| Compound | Space group | Case | experimental value | Theory | Remark | Result |
|---|---|---|---|---|---|---|
| W2SSeTe2 | P3m1, no. 156 | neutral selenium monovacancy (VSe), 24-atom supercell | - | evGW0@r2SCAN | - | theoretical largest E_g near the Fermi energy 0.811 eV; theoretical electronic gap between occupied and empty levels 0.811 eV |
| BaHAt | P4/nmm, no. 129 | neutral hydrogen monovacancy (VH), 24-atom supercell | - | DD-r2SCANH | - | theoretical largest E_g near the Fermi energy 2.136 eV; theoretical electronic gap between occupied and empty levels 1.947 eV; total magnetic moment per cell 1 μB; highest spin moment of any atom 0.025 μB |
| SnP2O6F2 | P-3, no. 147 | arsenic on the phosphorus site (AsP), site fraction 1/6 | - | HSE06+D3(BJ) | - | theoretical largest E_g near the Fermi energy 6.155 eV; theoretical electronic gap between occupied and empty levels 6.155 eV |
| GaAl6NP6 | Cm | Si substituting for P (site 5 of 6), 1 in 18 | - | HSE06 | - | theoretical largest E_g near the Fermi energy 0.862 eV; theoretical electronic gap between occupied and empty levels 0.000 eV |
| AgAlSnSe4 (silver aluminum tin selenide) | I-4, no. 82 | - | AgAlSnSe4 (tetragonal): band gap = 1.85 eV | DD-r2SCANH | - | theoretical largest E_g near the Fermi energy 2.470 eV; theoretical electronic gap between occupied and empty levels 2.470 eV |
| intermetallic TiMnPtAl | F-43m, no. 216 | - | - | r2SCAN+rVV10 | - | theoretical largest E_g near the Fermi energy 0.493 eV; theoretical electronic gap between occupied and empty levels 0.493 eV |
| Cd4Hg3Te7 (cadmium mercury telluride) | C2, no. 5 | zinc on the cadmium site (ZnCd) (site 3 of 4), site fraction 1/8 | - | HSE06 | - | theoretical largest E_g near the Fermi energy 0.751 eV; theoretical electronic gap between occupied and empty levels 0.751 eV |
| Li4Sr3Si2N6 | C2/m, no. 12 | carbon on the nitrogen site (CN) (7-fold site), site fraction 1/18 | - | HSE06 | doubtful | theoretical largest E_g near the Fermi energy 1.512 eV |
| Sn2SSe3 | Pmn21, no. 31 | neutral selenium-on-sulfur antisite (SeS), 24-atom supercell | - | r2SCAN | - | theoretical largest E_g near the Fermi energy 0.841 eV; theoretical electronic gap between occupied and empty levels 0.841 eV |
| Lu2Si2O7 | P41212 | neutral O vacancy (site 3 of 4), 44-atom cell | undoped Lu2Si2O7 (C2/m): optical gap = 7.15 eV (10 K, exciton peak in synchrotron VUV luminescence excitation) | HSE06 | - | theoretical largest E_g near the Fermi energy 5.774 eV; theoretical electronic gap between occupied and empty levels 5.774 eV |
| Ga3Al5As7Sb | Cm, no. 8 | - | - | HISS | - | theoretical largest E_g near the Fermi energy 1.976 eV; theoretical electronic gap between occupied and empty levels 1.976 eV |
| LuScTa2O8 | P2 | neutral Ta vacancy (site 1 of 2), 24-atom cell | - | LAK | - | theoretical largest E_g near the Fermi energy 3.113 eV; theoretical electronic gap between occupied and empty levels 0.383 eV |
| KCa2O6I | R3, no. 146 | barium on the potassium site (BaK), site fraction 1/4 | - | r2SCAN+D3(BJ) | - | theoretical largest E_g near the Fermi energy 2.965 eV; theoretical electronic gap between occupied and empty levels 0.000 eV |
| tetragonal zircon BiVO4 | - | indium on the bismuth site (In_Bi), site fraction 1/8 | - | HSE06 | - | theoretical largest E_g near the Fermi energy 3.847 eV; theoretical electronic gap between occupied and empty levels 3.847 eV |
| Mg6Ti11BiO30 | P1 | - | - | r2SCAN+D3(BJ) | - | theoretical largest E_g near the Fermi energy 1.316 eV; theoretical electronic gap between occupied and empty levels 0.425 eV |
| hexagonal LaBr3 | - | iodine on the bromine site (IBr), site fraction 1/18 | undoped LaBr3 (P63/m): band gap = 5.9 eV | evGW@r2SCAN | - | theoretical largest E_g near the Fermi energy 6.452 eV; theoretical electronic gap between occupied and empty levels 6.452 eV |
| YInAl6N8 | Pm | neutral N vacancy (site 7 of 8), 32-atom cell | - | HSE06 | - | theoretical largest E_g near the Fermi energy 1.704 eV; theoretical electronic gap between occupied and empty levels 0.000 eV |
| fergusonite YNbO4 | C2/c, no. 15 | silicon on the oxygen site (SiO) (4-fold site), site fraction 1/16 | undoped YNbO4 (monoclinic fergusonite, C2/c): band gap = 4.55 eV (powder, UV-vis diffuse reflectance) | HSE06 | - | theoretical largest E_g near the Fermi energy 2.515 eV; theoretical electronic gap between occupied and empty levels 1.416 eV |
| KBPO4F | Cc | Ga substituting for B, 1 in 6 | - | HSE06 | - | theoretical largest E_g near the Fermi energy 7.327 eV; theoretical electronic gap between occupied and empty levels 7.327 eV |
| Sb6S2Se2Te5 | C2/m, no. 12 | arsenic on the selenium site (AsSe), doped with 25% arsenic | - | HSE06+D3(BJ) | - | theoretical largest E_g near the Fermi energy 0.345 eV; theoretical electronic gap between occupied and empty levels 0.000 eV |
| KVS2O8 | R-3, no. 148 | neutral vanadium self-interstitial, 36-atom supercell | - | HSE06 | - | theoretical largest E_g near the Fermi energy 1.218 eV; theoretical electronic gap between occupied and empty levels 0.259 eV; total magnetic moment per cell 11 μB; highest spin moment of any atom 2.400 μB |
| Ba2AuInO4 (barium gold indium oxide) | P4/mmm, no. 123 | mercury on the gold site (HgAu), site fraction 1/4 | - | HSE06 | - | theoretical largest E_g near the Fermi energy 1.149 eV; theoretical electronic gap between occupied and empty levels 0.599 eV; total magnetic moment per cell 1 μB; highest spin moment of any atom 0.235 μB |
| KSbO3 | Fd-3m, no. 227 | titanium on the antimony site (TiSb), site fraction 1/8 | - | r2SCANh | - | theoretical largest E_g near the Fermi energy 2.466 eV; total magnetic moment per cell 1 μB; highest spin moment of any atom 0.148 μB |
| NaCaLaF6 (sodium calcium lanthanum fluoride) | P3, no. 143 | - | - | HISS | - | theoretical largest E_g near the Fermi energy 10.73 eV; theoretical electronic gap between occupied and empty levels 10.73 eV |
| Cd2Zn4STe5 | P1, no. 1 | neutral sulfur-on-tellurium antisite (STe) (site 4 of 5), 24-atom supercell | - | HSE06 | - | theoretical largest E_g near the Fermi energy 1.773 eV; theoretical electronic gap between occupied and empty levels 1.773 eV |
| Li4RuH6 (lithium ruthenium hydride) | R-3c, no. 167 | - | - | HSE06 | - | theoretical largest E_g near the Fermi energy 3.886 eV; theoretical electronic gap between occupied and empty levels 3.886 eV |
| SnGe3O8 | C2/m, no. 12 | neutral oxygen monovacancy (VO) (site 2 of 3), 36-atom supercell | - | r2SCAN+D3(BJ)-ATM | - | theoretical largest E_g near the Fermi energy 2.229 eV; theoretical electronic gap between occupied and empty levels 2.229 eV |
| Ge4Si3 | I-4m2 | neutral H interstitial, 28-atom cell | - | r2SCAN | - | theoretical largest E_g near the Fermi energy 0.237 eV; theoretical electronic gap between occupied and empty levels 0.000 eV |
| Hg5O4Br2 | Ibam, no. 72 | - | - | HSE12+SOC | - | theoretical largest E_g near the Fermi energy 1.599 eV; theoretical electronic gap between occupied and empty levels 1.599 eV |
| chalcopyrite CuGaS2 | I-42d, no. 122 | titanium on the gallium site (TiGa), doped with 10% titanium | undoped CuGaS2 (I-42d): band gap = 2.43 eV | PBEsol | doubtful | theoretical largest E_g near the Fermi energy 0.708 eV |
| Cd4HgZnS6 (cadmium mercury zinc sulfide) | P3m1, no. 156 | - | - | DD-r2SCANH | - | theoretical largest E_g near the Fermi energy 2.085 eV; theoretical electronic gap between occupied and empty levels 2.085 eV |
| CuInSiSe4 | I-4, no. 82 | neutral copper-on-indium antisite (CuIn), 35-atom supercell | - | r2SCAN+rVV10 | - | theoretical largest E_g near the Fermi energy 1.443 eV; theoretical electronic gap between occupied and empty levels 0.000 eV |